First-principles data

NdRe4Si2 (Cmmm) | PBEsol, quasi-harmonic to first order | mean linear thermal expansion at 300 K by PBEsol: 5.7 10⁻⁶/K | mean linear thermal expansion from 300 to 1000 K by PBEsol: 6.2 10⁻⁶/K | mean Grüneisen parameter at 300 K by PBEsol: 1.37
NaCa3SbO6 (R-3c) | PBEsol, quasi-harmonic to first order | mean linear thermal expansion at 300 K by PBEsol: 12.0 10⁻⁶/K | mean linear thermal expansion from 300 to 1000 K by PBEsol: 13.5 10⁻⁶/K | mean Grüneisen parameter at 300 K by PBEsol: 1.26 | thermal pressure coefficient at 300 K by PBEsol: 3.29 MPa/K
MoAl5 (P6_322) | PBEsol, quasi-harmonic to first order | mean linear thermal expansion at 300 K by PBEsol: 10.7 10⁻⁶/K | mean linear thermal expansion from 300 to 1000 K by PBEsol: 11.7 10⁻⁶/K | mean Grüneisen parameter at 300 K by PBEsol: 1.64 | thermal pressure coefficient at 300 K by PBEsol: 3.95 MPa/K
LaOsPO (P4/nmm) | PBEsol, quasi-harmonic to first order | mean linear thermal expansion at 300 K by PBEsol: 7.0 10⁻⁶/K | mean linear thermal expansion from 300 to 1000 K by PBEsol: 7.6 10⁻⁶/K | mean Grüneisen parameter at 300 K by PBEsol: 1.11
hexagonal ReB2 (P63/mmc) | PBEsol, quasi-harmonic to first order | mean linear thermal expansion at 300 K by PBEsol: 3.8 10⁻⁶/K | mean linear thermal expansion from 300 to 1000 K by PBEsol: 5.3 10⁻⁶/K | mean Grüneisen parameter at 300 K by PBEsol: 1.36 [experiment: linear thermal expansion coefficient = 4.5 10⁻⁶/K (in the basal plane, 300 K, high-temperature X-ray powder diffraction)]
ScZr2Sn (Cmcm) | PBEsol, quasi-harmonic to first order | mean linear thermal expansion at 300 K by PBEsol: 9.7 10⁻⁶/K | mean linear thermal expansion from 300 to 1000 K by PBEsol: 10.2 10⁻⁶/K | mean Grüneisen parameter at 300 K by PBEsol: 1.46 | thermal pressure coefficient at 300 K by PBEsol: 2.76 MPa/K
SrCaPb (Pnma) | PBEsol, quasi-harmonic to first order | mean linear thermal expansion at 300 K by PBEsol: 17.4 10⁻⁶/K | mean linear thermal expansion from 300 to 1000 K by PBEsol: 17.7 10⁻⁶/K | mean Grüneisen parameter at 300 K by PBEsol: 1.28 | thermal pressure coefficient at 300 K by PBEsol: 1.50 MPa/K
Ni2Ga3 (P-3m1) | PBEsol, quasi-harmonic to first order | mean linear thermal expansion at 300 K by PBEsol: 13.0 10⁻⁶/K | mean linear thermal expansion from 300 to 1000 K by PBEsol: 13.6 10⁻⁶/K | mean Grüneisen parameter at 300 K by PBEsol: 1.87 | thermal pressure coefficient at 300 K by PBEsol: 5.41 MPa/K
Ti3NbCN3 (R3m) | PBEsol, quasi-harmonic to first order | mean linear thermal expansion at 300 K by PBEsol: 7.1 10⁻⁶/K | mean linear thermal expansion from 300 to 1000 K by PBEsol: 8.6 10⁻⁶/K | mean Grüneisen parameter at 300 K by PBEsol: 1.95
CuF3 (R-3c) | PBEsol, quasi-harmonic to first order | mean linear thermal expansion at 300 K by PBEsol: 23.2 10⁻⁶/K | mean Grüneisen parameter at 300 K by PBEsol: 0.78 | thermal pressure coefficient at 300 K by PBEsol: 2.31 MPa/K
BaSi (Cmcm) | PBEsol, quasi-harmonic to first order | mean linear thermal expansion at 300 K by PBEsol: 13.0 10⁻⁶/K | mean linear thermal expansion from 300 to 1000 K by PBEsol: 13.6 10⁻⁶/K | mean Grüneisen parameter at 300 K by PBEsol: 1.03 | thermal pressure coefficient at 300 K by PBEsol: 1.35 MPa/K
Li3RhHg4 (Im-3m) | PBEsol, quasi-harmonic to first order | mean linear thermal expansion at 300 K by PBEsol: 22.0 10⁻⁶/K | mean Grüneisen parameter at 300 K by PBEsol: 2.09 | thermal pressure coefficient at 300 K by PBEsol: 4.88 MPa/K